We ran r²SCAN on Sn$_{5}$Ge$_{3}$ [Cm, monoclinic] and found that its average volume per atom is 30.4 Å3/atom.

When Ba2SrPb3O9 [Pm] is calculated with MACE-MPA-0 (machine-learned potential), the average volume per atom is 16.3 Å3/atom.

When Y$_{2}$CH$_{2}$ [I$\bar{4}$m2, tetragonal] is calculated with GGA-PBEsol, the formation energy per atom is -0.19 eV atom⁻¹.

We ran GGA-PBEsol on SnSi$_{5}$ [P3m1, trigonal] (strained +1.2% in shear between [0001] and [11$\bar{2}$0]) (remark: without LO-TO splitting) and found that its top zone-centre optical mode is 481 cm⁻¹.

We ran Tersoff (force field) on zinc blende GaN (+1.6% [001] uniaxial strain) (remark: without LO-TO splitting) and found that its top zone-centre optical mode is 783 cm⁻¹. In experiments on unstrained GaN (F-43m), the highest zone-centre phonon is 552 cm⁻¹.

When AlBP$_{2}$ [P$\bar{6}$2m, hexagonal] is calculated with rev-vdW-DF2 (remark: doubtful), the c-axis lattice parameter is 6.563 Å.

We ran r²SCAN on Pb$_{2}$InNbO$_{6}$ [Amm2, orthorhombic] (remark: doubtful: it includes the strain energy of another functional's geometry) and found that its formation energy per atom is -2.00 eV atom⁻¹.

We ran PBE+D4 on beta-InSe [P63/mmc] (at 2 GPa) and found that its softest optical mode frequency at q = 0 (negative if unstable) is 16.07 cm⁻¹.